| Formula | Symmetry | Case | measured | Functional | Remark | Result |
|---|---|---|---|---|---|---|
| Ba3Te2S | P-3m1 | - | - | HSE06+SOC | - | 900 K thermoelectric power (TEP) without doping -568 μV/K |
| ZnSnO2 | C2/m | - | - | r2SCAN+SOC | - | intrinsic carrier density at 900 K 2.2e+15 per cm³ |
| lutetium niobate (LuNbO4) | P2/c | hole carriers | - | HSE06+SOC | - | (S²σ/τ)_max at room temperature subject to abs(S) ≥ 100 μV/K 5.9 ×10¹⁰ W/(m K² s) |
| AuAsTe | Pca2_1 | 197Au Mössbauer spectrum | - | r2SCAN+rVV10 | - | quadrupolar splitting for Au 2.71 mm/s; V_zz(Au) 25.5 ×10²¹ V/m²; (V_xx − V_yy)/V_zz at the Au site 0.06 |
| amorphous Fe56Co25B14Zr5 | - | - | - | DFT-r2SCAN | a learned potential made the glass; the density missed its lab check | mean coordination by solid-angle shells 12.300; mean bond length by solid-angle shells 2.526 Å |
| Sr4Au2Zn | R-3m | 197Au Mössbauer spectrum | - | DFT-r2SCAN | - | quadrupolar splitting for Au -1.22 mm/s; V_zz(Au) -11.5 ×10²¹ V/m²; (V_xx − V_yy)/V_zz at the Au site 0.00 |
| junction between Al0.125Ga0.875P0.625Sb0.375 and Ga0.125In0.875P grown on InP(001) | - | - | - | HSE06+SOC | the electron barrier from the first layer into the second and hole barrier from the first layer into the second missed their lab checks | electron barrier from Al0.125Ga0.875P0.625Sb0.375 into Ga0.125In0.875P -0.368 eV |
| PbTe (111) [Fm-3m]/Ta2O5 (110) [C2/c] heterojunction | - | - | - | r2SCAN+rVV10 with HSE06 band edges | this method missed its lab check | electron barrier from Ta2O5 into PbTe -1.41 eV |
| Y3Mg3RhPt2 | P-62m | - | - | DFT-r2SCAN | - | V_zz(Pt) 16.1 ×10²¹ V/m²; (V_xx − V_yy)/V_zz at the Pt site 0.00 |
| Ta2MnPd9 | P4/mmm | - | - | r2SCAN+SOC | - | local orbital moment on Mn for spin quantisation along the c axis 0.017 μ_B; m_orb(Mn) for M ∥ a 0.014 μ_B |
| junction between GaSb0.3125P0.6875 and AlAs grown on GaAs(001) | - | - | - | HSE06+SOC | the electron barrier from the first layer into the second and hole barrier from the first layer into the second missed their lab checks | electron barrier from GaSb0.3125P0.6875 into AlAs -0.279 eV |
| InCr3Se3 | P6_3/m | - | - | r2SCAN+SOC | - | local orbital moment on Se for spin quantisation along the c axis 0.003 μ_B; m_orb(Se) for M ∥ [−0.10 1 0] -0.001 μ_B |
| PbVO3Cl | Pnma | on the r2SCAN+rVV10 structure | band gap = 2.25 eV (powder, diffuse reflectance) | G0W0 from r2SCAN | - | calculated bandgap energy 3.5 eV |
| InGaAs2 (100) [P-4m2] [zincblende (110)] on a SiO2 (100) [I-42d] substrate | - | - | - | r2SCAN+rVV10 | - | ideal work of separation (W_sep) 0.48 J/m^2; interface dipole barrier -0.38 eV |
| Ti2O(PO4)2 | P-1 | aluminum dopant on a titanium site, site 2i at 0.14 0.38 0.31 | - | DD-RSH-CAM | further charges may be stable | (0/+) level relative to the valence band maximum 2.34 eV; (0/+) level's depth below the conduction band minimum 5.15 eV |
| La3PdPt2In3 | P-62m | - | - | DFT-r2SCAN | - | V_zz(Pt) 40.8 ×10²¹ V/m²; (V_xx − V_yy)/V_zz at the Pt site 0.00 |
| Ba4Mg(CN2)4F2 | P2_1/c | at 300 K | - | DFT-r2SCAN | - | ω at 90% κ_ph accumulation (100 nm grains) 161 1/cm |
| Fe3Ga2 | C2/m | - | - | DFT-r2SCAN | - | Fermi-level density of states 0.47 per eV per atom |
| BaSbTe2F | P4/nmm | - | - | r2SCAN+rVV10 shifted to the HSE06 gap | - | n at 589 nm 1.77 |
| TiPd3Au | P-1 | 197Au Mössbauer spectrum | - | DFT-r2SCAN | - | quadrupolar splitting for Au 0.96 mm/s; V_zz(Au) 8.34 ×10²¹ V/m²; (V_xx − V_yy)/V_zz at the Au site 0.71 |
| ZrTiSe3 | C2/m | - | - | r2SCAN+SOC | - | MAE per unit volume 0.019 MJ/m³; magnetic anisotropy energy (MAE) 0.013 meV per magnetic atom |
| RaMn2O(PO4)2 | C2 | - | - | r2SCAN+SOC | - | magnetocrystalline anisotropy field μ₀H_A 1.7 T |
| orthorhombic barium indate | - | magnesium dopant on an indium site, site 4b at 0.25 0.56 0.03, in the growth that favours it most | - | r2SCAN with HSE06 band edges | - | formation energy with the Fermi level at midgap 0.63 eV |
| NaMn3O8 | C2/m | - | - | DFT-HSE06 | - | calculated bandgap energy 0.6 eV |
| silver metasilicate (Ag2SiO3) | P2_12_12_1 | oxygen vacancy, site 4a at 0.1 0.94 0.96 | - | r2SCAN with HSE06 band edges | further charges may be stable | (0/2+) level relative to the valence band maximum 0.96 eV; (0/2+) level's depth below the conduction band minimum 1.06 eV |
| BaAu4Ge3 | P4/mmm | - | - | DFT-r2SCAN | - | V_zz(Au) 9.41 ×10²¹ V/m²; (V_xx − V_yy)/V_zz at the Au site 0.15 |
| Ca5Y3Mn3Ti5O24 | P1 | - | - | r2SCAN+U shifted to the HSE06 gap | - | α at 589 nm (direct transitions only) 7.5 per μm |
| Co0.25Ru0.75Si | P2_13 | configurationally random alloy | - | DFT-r2SCAN | - | mean abs. μ_spin in Ru spheres 0.06 μ_B; mean abs. μ_spin in Co spheres 1.03 μ_B |
| Rb5IrO6 | C2/m | - | - | DFT-r2SCAN | - | spin-wave stiffness 151 meV Å²; micromagnetic exchange constant 0.53 pJ/m |
| Fe2IrPt | I4/mmm | - | - | DFT-r2SCAN | - | V_zz(Pt) 9.33 ×10²¹ V/m²; (V_xx − V_yy)/V_zz at the Pt site 0.00 |
| La2MgMnO6 | C2/m | - | - | r2SCAN+SOC | - | MAE per unit volume 0.0044 MJ/m³; magnetic anisotropy energy (MAE) 0.0032 meV per magnetic atom |
| ordered W0.5Mo0.5Se0.5S1.5 | P3m1 | - | - | HSE06+SOC | - | undoped c-axis Seebeck coefficient at 600 K 1122 μV/K; undoped c-axis Seebeck coefficient at 900 K 789 μV/K |